Simulation summary

1. orthorhombic Mn2Ru3Si (#71): r²SCAN average volume per atom 12.9 Å^3/atom
2. tetragonal aluminium nitride (#136): r²SCAN average volume per atom 10.8 Å^3/atom; vs experiment: AlN (P63mc): volume 10.43 Å³/atom (diffraction)
3. A-type samarium sesquioxide, vacancy on the O sublattice: the study of a defect in DD-RSH-CAM (on r2SCAN's structures) (remark: 4f levels left out) donor ionization energy of the anion vacancy relative to the conduction band edge from DD-RSH-CAM 1.62 eV, defect acceptor level above the VBM (DD-RSH-CAM) 5.72 eV, DD-RSH-CAM energy separation between the deepest defect level and the nearer of the VBM and CBM 1.86 eV
4. monoclinic Al39AsP40 (010) surface (#8): r²SCAN surface energy per unit area 0.82 J m-2